GW (G0W0 from r²SCAN) run on Cd2SnTe3 (space group Pmn2_1) finished: theoretical band gap = 2.08 eV
HSE06 hybrid DFT run on Al2Cu3Ag2 (space group C2/m), -3% uniaxial strain along [001] finished: theoretical band gap = 0.00 eV
HSE06 hybrid DFT run on K2InBiCl6 (space group R3), +3.38% shear strain between [11-20] and [0001] finished: theoretical band gap = 3.07 eV
HSE06 hybrid DFT run on Mg2AlNbO6 (space group R3) finished: theoretical band gap = 5.40 eV
r²SCAN+SOC run on PtW3 (space group P2/m) finished: theoretical band gap = 0.00 eV
DFT (PBEsol) run on Ru2Si (space group Fm-3m), at 8 GPa finished: theoretical band gap = 0.00 eV
HSE06 hybrid DFT run on SrNa2S2 (space group P-3m1), on the lattice of Na2BaS2 finished: theoretical band gap = 3.57 eV
HSE06 hybrid DFT run on Ba2SmZrO6 (space group C2/m) finished: theoretical band gap = 1.59 eV
LAK run on RuZr2N3 (space group P-3m1), on the lattice of Zr2NbN3 finished: theoretical band gap = 0.00 eV
HSE06 hybrid DFT run on PbMgCs2Cl6 (space group Fm-3m) finished: theoretical band gap = 4.78 eV
HSE06 hybrid DFT run on CuAg2C3N3Se2S (space group Cm) finished: theoretical band gap = 3.06 eV
rVV10 run on ZnCuSr2 (space group R3m), +2.4% uniaxial strain along [11-20] finished: theoretical band gap = 0.00 eV
OFR2 run on Al3N2As (space group P3m1) finished: theoretical band gap = 0.00 eV
HSE06 hybrid DFT run on ZnCdMg2O4 (space group P-4m2), at 2 GPa finished: theoretical band gap = 2.95 eV
r2SCAN meta-GGA run on TaSi (space group Pnma), +1% uniaxial strain along [001] finished: theoretical band gap = 0.00 eV
r2SCAN meta-GGA run on RbCN (space group Pmmn) finished: theoretical band gap = 5.66 eV
r²SCAN+D3(BJ)-ATM run on TaBi2NaO6 (space group R3) finished: theoretical band gap = 3.59 eV
GLLB-SC run on β-Ga2Se3 finished: theoretical band gap = 2.24 eV [lab value: band gap = 2.04 eV (β, 77 K, indirect, electroabsorption)]
DFT-LDA run on Ti2BiNaO6 (space group R3) finished: theoretical band gap = 2.51 eV [lab value: Ti2BiNaO6 (alloy, R3c): band gap = 3.26 eV (diffuse reflectance)]
DFT (PBEsol) run on Mg2CaAs2 (space group P-3m1) finished: theoretical band gap = 1.14 eV
evGW0@r²SCAN run on 15R-ZnS finished: theoretical band gap = 3.77 eV [lab value: ZnS (phase not stated): band gap = 3.8 eV (298 K)]
HSE06 hybrid DFT run on RbCsH2Br4 (space group I422), on the lattice of CsRbH2Cl4 finished: theoretical band gap = 5.82 eV
HSE06 hybrid DFT run on Mg2C3 (space group C2/m), +3% biaxial strain in the (100) plane, other dimensions held finished: theoretical band gap = 1.98 eV
HSEsol run on B7N4As3 (space group I-4m2), on the lattice of B7N4P3 finished: theoretical band gap = 0.44 eV